First-principles data

Ga7AlAs8 (space group Cmm2) by hybrid DFT (HSE06) => calculated widest gap near the Fermi level 1.471 eV, calculated gap between filled and empty levels 1.471 eV
Ga2S2Te (space group I4_1md), Ta substituting for Ga, 1 in 16 by HISS (remark: doubtful) => calculated widest gap near the Fermi level 1.877 eV
Hf3S2SeTe3, 2D slab by hybrid DFT (HSE06) => calculated widest gap near the Fermi level 0.553 eV, calculated gap between filled and empty levels 0.553 eV
KNaCdSnS4 (space group I-4), Ga substituting for Cd, 1 in 4 by vdW-DF-cx => calculated widest gap near the Fermi level 1.695 eV, calculated gap between filled and empty levels 0.000 eV
K2NaInI4 (space group P2/m) by r2SCAN0+SOC => calculated widest gap near the Fermi level 4.273 eV, calculated gap between filled and empty levels 4.273 eV
GeSi11 (space group C222), C substituting for Ge, 1 in 4 by DFT (r2SCAN) => calculated widest gap near the Fermi level 0.752 eV, calculated gap between filled and empty levels 0.752 eV
ZrTi2O6 (space group C2), neutral O-site vacancy (site 2 of 3), 36-atom cell by hybrid DFT (HSE06) => calculated widest gap near the Fermi level 3.216 eV, calculated gap between filled and empty levels 2.279 eV
wolframite-type gallium tantalate, Re substituting for Ta, 1 in 4 by SOGGA (remark: doubtful) => calculated widest gap near the Fermi level 1.861 eV [experiment: undoped GaTaO4 (P2/c): band gap 4.61 eV (powder, diffuse reflectance)]
Ag5Hg4P8Cl5 (space group C2/m), neutral P-site vacancy (next to 1 Ag, 2 Hg and 1 P), 44-atom cell by r2SCAN+D3(BJ) => calculated widest gap near the Fermi level 0.392 eV, calculated gap between filled and empty levels 0.000 eV
rhombohedral BiAlO3 (space group R3c), P substituting for Al, 7.14% P by r2SCAN+SOC => calculated widest gap near the Fermi level 2.736 eV, calculated gap between filled and empty levels 0.105 eV
Fr2MnCl4 (space group I4/mmm), S substituting for Cl (next to 1 Mn), 1 in 16 by B1WC => calculated widest gap near the Fermi level 2.176 eV, calculated gap between filled and empty levels 1.459 eV, net spin moment of the cell 1 μB, largest spin moment on one atom 4.509 μB
CdGa2Se2Te2 (space group P1), Pb substituting for Ga (site 1 of 2), 10% Pb by hybrid DFT (HSE06) => calculated widest gap near the Fermi level 0.841 eV, calculated gap between filled and empty levels 0.684 eV, net spin moment of the cell 1 μB, largest spin moment on one atom 0.150 μB
RbBeCl3 (space group C2/m) by hybrid DFT (HSE06) => calculated widest gap near the Fermi level 6.875 eV, calculated gap between filled and empty levels 6.875 eV
SiO2 (silica) (space group P2_12_12_1), Sn substituting for Si (site 1 of 2), 12.5% Sn by hybrid DFT (HSE06) => calculated widest gap near the Fermi level 6.139 eV, calculated gap between filled and empty levels 6.139 eV [experiment: undoped SiO2 (phase not stated): band gap 9.0 eV (indirect)]
TiPt3S3Se5 (space group Cm) by Hartree-Fock => calculated widest gap near the Fermi level 5.668 eV, calculated gap between filled and empty levels 5.668 eV
KBa2O6I (space group R-3), Cs substituting for K, 1 in 4 by DSH => calculated widest gap near the Fermi level 6.613 eV, calculated gap between filled and empty levels 6.613 eV
SiC (silicon carbide) (space group P3m1) by hybrid DFT (HSE06) => calculated widest gap near the Fermi level 2.667 eV, calculated gap between filled and empty levels 2.667 eV [experiment: SiC (6H, P63mc): band gap 3.02 eV (indirect)]
BiSBr (bismuth sulfobromide) (space group P2_1/m), neutral Bi-site vacancy, 24-atom cell by RS-DDH (remark: doubtful) => calculated widest gap near the Fermi level 1.068 eV [experiment: undoped BiSBr (SbSI type, Pnma): band gap 1.88 eV]
BaZrWN4 (space group P2_1/m), neutral antisite W on the Zr sublattice, 28-atom cell by DD-RSH-CAM (remark: doubtful) => calculated widest gap near the Fermi level 1.615 eV
Al8PAs3Sb4 (space group Pm) by DFT (r2SCAN) => calculated widest gap near the Fermi level 0.990 eV, calculated gap between filled and empty levels 0.990 eV
Ga2SSe2 (space group I4_1md), neutral S-site vacancy, 30-atom cell by DFT-LDA => calculated widest gap near the Fermi level 0.278 eV, calculated gap between filled and empty levels 0.278 eV
Cs3TeO3F3 (space group R3), Cl substituting for F, 1 in 9 by hybrid DFT (HSE06) => calculated widest gap near the Fermi level 4.253 eV, calculated gap between filled and empty levels 4.253 eV
InGa2As2Sb (space group I-4m2) by SCAN0 => calculated widest gap near the Fermi level 1.256 eV, calculated gap between filled and empty levels 1.256 eV
AgRhF4 (space group C2/c) by hybrid DFT (HSE06) => calculated widest gap near the Fermi level 3.206 eV, calculated gap between filled and empty levels 3.206 eV
MgHgZnS3 (space group P3m1), Ag substituting for Hg (site 2 of 2), 1 in 6 by hybrid DFT (HSE06) => calculated widest gap near the Fermi level 1.887 eV, calculated gap between filled and empty levels 0.000 eV
FeB2O4 (space group C2/c) by hybrid DFT (HSE06) (remark: not the ground state) => calculated widest gap near the Fermi level 3.554 eV, calculated gap between filled and empty levels 3.554 eV, largest spin moment on one atom 3.613 μB
cubic perovskite barium stannate, Ru substituting for Sn, 1 in 8 by DFT (PBEsol) (remark: doubtful) => calculated widest gap near the Fermi level 0.956 eV [experiment: BaSnO3 (cubic perovskite, Pm-3m): band gap 2.99 eV (single crystal, 298 K, indirect, melt-grown, undoped, optical absorption)]
V2OF4 (space group P-1), neutral F vacancy (3-fold site), 28-atom cell by r2SCAN+D3(BJ) => calculated widest gap near the Fermi level 0.770 eV, calculated gap between filled and empty levels 0.770 eV
ScIn2CrO6 (space group R3) by M06-SX => calculated widest gap near the Fermi level 4.139 eV, calculated gap between filled and empty levels 4.139 eV, largest spin moment on one atom 2.974 μB
Ag3PSe4 (space group Pmn21) by r2SCAN0 => calculated widest gap near the Fermi level 2.321 eV, calculated gap between filled and empty levels 2.321 eV
Ga6Al2P7Sb (space group P1) by DFT-LDA => calculated widest gap near the Fermi level 0.737 eV, calculated gap between filled and empty levels 0.737 eV
BaSr3O4 (space group Pm-3m), S substituting for O (next to 6 Sr), 1 in 16 by r2SCAN+D4 => calculated widest gap near the Fermi level 2.881 eV, calculated gap between filled and empty levels 2.881 eV